crystal; symmetry; method; volume per atom [Å³/atom]; measured
In2Te5; I4/m; LDA; 32; In2Te5 (C2/c): volume = 35.19 Å³/atom (diffraction)
CaLi2I4; Cmmm; r2SCAN+D3(BJ); 32; -